{"compound": "zinc-blende InAs", "space_group": "F-43m", "experimental value": "shear modulus = 28 GPa, Young's modulus = 74 GPa, Poisson's ratio = 0.28 (polycrystal), C11 = 83.29 GPa (zincblende, 298 K, n-type, ultrasound), C12 = 45.3 GPa (single crystal, 300 K)", "method": "r2SCAN0", "isotropic modulus of rigidity [GPa]": 32.6, "tensile modulus (isotropic) [GPa]": 83.7, "polycrystalline Poisson's ratio ν": 0.283, "elastic tensor component C11 [GPa]": 93.2, "elastic tensor component C12 [GPa]": 50.1, "elastic tensor component C13 [GPa]": 50.1}
{"compound": "NaAlGe", "space_group": "P4/nmm", "experimental value": "a = 4.163, c = 7.415 Å (anti-PbFCl type, single crystal, single-crystal XRD)", "method": "HSE06 hybrid DFT", "lattice parameter a [angstrom]": 4.163, "cell parameter along the c axis [angstrom]": 7.371}
{"compound": "LiBa4Ga5Se12", "space_group": "P-421c", "method": "PBE0", "formation energy from the elements [eV per atom]": -1.42}
{"compound": "Nd2Zr2O7 (neodymium zirconate)", "space_group": "Fd-3m", "experimental value": "Debye temperature = 514 K (pyrochlore, powder, calorimetric, heat capacity)", "method": "vdW-DF3-opt2", "longitudinal sound velocity [km/s]": 6.77, "transverse elastic wave velocity [km/s]": 3.78, "Debye temperature [K]": 522}
{"compound": "alpha-lanthanum(III) sulfide", "experimental value": "Debye temperature = 317 K (α)", "method": "HSE06 hybrid DFT", "Debye temperature [K]": 304}
{"compound": "Na2CdGe2Se6", "space_group": "Cc", "method": "revPBE+D3", "lattice parameter a [angstrom]": 7.434, "unit-cell parameter b [angstrom]": 13.144, "cell parameter along the c axis [angstrom]": 11.944, "β angle [deg]": 98.42}
{"compound": "Hf3Si2", "space_group": "P4/mbm", "method": "r2SCAN+rVV10, corrected for spin-orbit coupling", "formation energy from the elements [eV per atom]": -0.87}
{"compound": "rock-salt LiBr", "space_group": "Fm-3m", "experimental value": "formation enthalpy = -83.7 kcal/mol (single crystal, 298 K)", "method": "MACE-MPA-0 (a learned potential that was trained on PBE), at its own relaxed structure and not DFT's", "formation energy from the elements [eV per atom]": -1.54}
{"compound": "Cu2Sb", "space_group": "P4/nmm", "experimental value": "volume = 16.28 Å³/atom (diffraction)", "method": "revPBE+D3", "V/N [A^3/atom]": 15.3}
{"compound": "CaSi2B2O8", "space_group": "Pnma", "method": "revPBE", "electronic contribution to the dielectric constant": 2.79}
{"compound": "Ni2NbAl", "space_group": "Fm-3m", "method": "HSEsol", "formation energy from the elements [eV per atom]": -0.49}
{"compound": "antifluorite magnesium plumbide", "system": "r2SCAN-optimized structure", "method": "HISS", "calculated direct gap Eg^dir [eV]": 0.93}
{"compound": "tetragonal TlInSe2", "space_group": "I4/mcm", "experimental value": "C11 = 42.11 GPa (single crystal, ultrasonic pulse-echo overlap), C12 = 12.59 GPa (single crystal, ultrasonic pulse-echo overlap), C13 = 8.93 GPa (single crystal, ultrasonic pulse-echo overlap), C33 = 83.54 GPa (single crystal, ultrasonic pulse-echo overlap)", "method": "r2SCAN meta-GGA", "tensile modulus (isotropic) [GPa]": 35.9, "polycrystalline Poisson's ratio ν": 0.279, "elastic tensor component C11 [GPa]": 41.6, "elastic tensor component C12 [GPa]": 15.6, "elastic tensor component C13 [GPa]": 14.4, "elastic tensor component C33 [GPa]": 80.2}
{"compound": "B1 rubidium chloride", "experimental value": "shear modulus = 7.63 GPa (rock salt, 295 K, Hill average from single-crystal stiffnesses, ultrasonic pulse), Young's modulus = 19.73 GPa (NaCl structure, polycrystal, 298 K, Voigt-Reuss-Hill average of single-crystal constants, from single-crystal elastic constants), Poisson's ratio = 0.29 (cubic, polycrystal, 293 K), C11 = 36.45 GPa (rock salt, single crystal), C12 = 6.3 GPa (rocksalt)", "method": "r2SCAN+D3", "isotropic modulus of rigidity [GPa]": 8.62, "tensile modulus (isotropic) [GPa]": 22.3, "polycrystalline Poisson's ratio ν": 0.294, "elastic tensor component C11 [GPa]": 44.8, "elastic tensor component C12 [GPa]": 4.6, "elastic tensor component C13 [GPa]": 4.6}
{"compound": "antifluorite magnesium stannide", "space_group": "Fm-3m", "experimental value": "bulk modulus = 41.3 GPa (single crystal, from measured single-crystal elastic constants)", "method": "DFT-LDA", "K0 [GPa]": 47}
{"compound": "BaCuSF (barium copper sulfur fluoride)", "space_group": "P4/nmm", "method": "vdW-DF3-opt2", "formation energy from the elements [eV per atom]": -2.19}
{"compound": "CrB-type ZrNi", "experimental value": "Debye temperature = 270 K (CrB type)", "method": "rev-vdW-DF2", "longitudinal sound velocity [km/s]": 5.12, "transverse elastic wave velocity [km/s]": 2.26, "Debye temperature [K]": 293}
{"compound": "cubic cobalt monoxide", "space_group": "Fm-3m", "system": "structure optimized with r2SCAN+U", "method": "r2SCAN+U with independent particles and G0W0's gap, where absorption reaches 1 per μm", "remark": "by direct transitions alone, 0.55 eV above the indirect gap", "calculated optical energy gap [eV]": 2.72}
{"compound": "KOs2O6", "space_group": "Fd-3m", "experimental value": "volume = 14.25 Å³/atom (diffraction)", "method": "revPBE", "V/N [A^3/atom]": 14.9}
{"compound": "Na3Li(SO4)2·6H2O", "space_group": "R3c", "method": "r2SCANh", "isotropic modulus of rigidity [GPa]": 16.3, "tensile modulus (isotropic) [GPa]": 42.2, "polycrystalline Poisson's ratio ν": 0.295, "elastic tensor component C11 [GPa]": 58.2, "elastic tensor component C12 [GPa]": 23.8, "elastic tensor component C13 [GPa]": 21.4}
{"compound": "antifluorite magnesium silicide", "experimental value": "C44 = 46.4 GPa (sound velocities)", "method": "revPBE", "elastic tensor component C33 [GPa]": 113, "elastic tensor component C44 [GPa]": 43.3, "elastic tensor component C66 [GPa]": 43.3}
{"compound": "RuO2", "space_group": "Pa-3", "experimental value": "a = 4.859 Å (time-of-flight neutron powder diffraction)", "method": "revTPSS", "lattice parameter a [angstrom]": 4.846}
{"compound": "A-type praseodymium sesquioxide", "experimental value": "formation enthalpy = -1810 kJ/mol (powder, 298 K, solution calorimetry)", "method": "HSEsol", "formation energy from the elements [eV per atom]": -3.45}
{"compound": "IrSe2 (iridium diselenide)", "space_group": "Pnma", "experimental value": "volume = 19.35 Å³/atom (diffraction)", "method": "DFT (PBE)", "V/N [A^3/atom]": 20.2}
{"compound": "cubic cadmium(II) fluoride", "experimental value": "zone-centre TO phonon = 200 cm⁻¹ (fluorite, far-IR reflectance)", "method": "DFT (PBEsol)", "zone-center transverse-optic mode frequency ωTO [cm⁻¹]": 215}
{"compound": "K2S (dipotassium sulfide)", "space_group": "Fm-3m", "system": "cell and ions relaxed in r2SCAN+rVV10", "method": "LC-ωPBE", "calculated direct gap Eg^dir [eV]": 8.45}
{"compound": "B2 NiAl", "space_group": "Pm-3m", "experimental value": "volume = 11.96 Å³/atom (diffraction)", "method": "r2SCAN, at 300 K with vibrations", "V/N [A^3/atom]": 11.9}
{"compound": "cryolite-type potassium hexafluoroyttrate", "space_group": "P21/c", "method": "HSE06 hybrid DFT", "remark": "the highest of several in any direction", "zone-centre longitudinal optic mode frequency [cm⁻¹]": 463}
{"compound": "columbite nickel niobate", "experimental value": "a = 14.022, b = 5.675, c = 5.015 Å (diffraction, on the paper's own axes)", "method": "BEEF-vdW", "lattice parameter a [angstrom]": 14.182, "unit-cell parameter b [angstrom]": 5.782, "cell parameter along the c axis [angstrom]": 5.071}
{"compound": "wurtzite beryllia", "space_group": "P63mc", "experimental value": "bulk modulus = 212 GPa (bromellite, wurtzite, assuming K' = 4)", "method": "AM05", "K0 [GPa]": 213}
{"compound": "zinc-blende cuprous iodide", "experimental value": "volume = 29.08 Å³/atom (diffraction)", "method": "r2SCAN+rVV10", "V/N [A^3/atom]": 26.7}
{"compound": "zvyagintsevite (Pd3Pb)", "experimental value": "a = 4.01 Å (L1_2 (AuCu3 type))", "method": "SCAN", "lattice parameter a [angstrom]": 4.058}